crystal & space group & case & theory & atomic volume [Å³/atom] & experiment \\
\hline
TiHfN & Cmmm & - & DFT-r2SCAN & 13.8 & - \\
NbMoO5Cl & Pm & - & r2SCAN+rVV10 & 15.6 & - \\
Sn$_{4}$RhNa$_{3}$ & P4/mmm & - & r2SCAN+rVV10 & 22.3 & - \\
LaCd2SbO6 & P42/n & - & DFT-r2SCAN & 13.4 & - \\
GaBaH$_{5}$ & P6$_{3}$mc & - & DFT-r2SCAN & 12.4 & - \\
Sc$_{3}$B$_{2}$ & P$\bar{6}$m2 & - & DFT-r2SCAN & 15.8 & - \\
lithium orthoniobate (Li$_{3}$NbO$_{4}$) & P$\bar{4}$3m & - & DFT-r2SCAN & 11.3 & Li3NbO4 (C2/m): volume 9.39 Å³/atom (20 K, diffraction) \\
Nd2ThN3 & I4/mmm & - & DFT-PBEsol & 16.7 & - \\
PdRb$_{2}$C$_{2}$ & P$\bar{3}$m1 & - & r2SCAN+rVV10 & 25.8 & volume 26.30 Å³/atom (diffraction) \\
AcPo & Fm$\bar{3}$m & - & r2SCAN+rVV10 & 39.6 & - \\
CsIO$_{2}$F$_{2}$ & Cmcm & - & r2SCAN+rVV10 & 23.5 & - \\
PtPbSe & P3$_{1}$21 & - & DFT-PBEsol & 22.8 & - \\
Li2SrSn2Te4 & R-3m & - & DFT-r2SCAN & 30.9 & - \\
SnSb2Te & R-3m & no spin & r2SCAN+rVV10 & 29.9 & - \\
elpasolite K2LiScF6 & Fm-3m & - & DFT-r2SCAN & 13.4 & - \\
GeCl2 & Pnma & - & rev-vdW-DF2 & 24.9 & - \\
LiRuAl2 & Fm-3m & - & DFT-r2SCAN & 13.4 & - \\
TaCaN$_{2}$ & P6$_{3}$/mmc & - & DFT-PBEsol & 11.8 & - \\
Rb2Na2Li2Te5 & Imm2 & - & DFT-r2SCAN & 32.9 & - \\
Mo$_{3}$Ti$_{3}$Zn$_{4}$O$_{16}$ & Pmc2$_{1}$ & - & r2SCANh & 10.9 & - \\
Ra2AgAu & Amm2 & - & DFT-r2SCAN & 37.6 & - \\
Pb4SnSe5 & I4/m & - & r2SCAN+rVV10 & 28.5 & - \\
RhLi$_{2}$F & R$\bar{3}$m & - & DFT-r2SCAN & 10.5 & - \\
ThBeO$_{3}$ & Pm$\bar{3}$m & - & DFT-HSE06 & 9.5 & - \\
Bi$_{2}$PtBa$_{2}$ & Imm2 & - & DFT-r2SCAN & 35.9 & - \\
BaNbO2N & Pmc21 & - & DFT-r2SCAN & 14.4 & - \\
PtBaAs & P$\bar{6}$m2 & - & DFT-PBEsol & 25.2 & - \\
monoclinic chromium monosulfide & - & - & DFT-r2SCAN & 16.7 & CrS (P63/mmc): volume 14.81 Å³/atom (diffraction) \\
ordered Cs$_{0.5}$Li$_{0.5}$N$_{3}$ & I$\bar{4}$2d & - & r2SCAN+rVV10 & 18.1 & - \\
Ca$_{3}$B$_{2}$N$_{4}$ & Cmce & - & DFT-r2SCAN & 14.4 & - \\
K$_{4}$P$_{2}$S$_{6}$ & C2/m & - & DFT-r2SCAN & 29.4 & - \\
Nb$_{3}$LiK$_{4}$O$_{10}$ & Cm & - & DFT-r2SCAN & 14.6 & - \\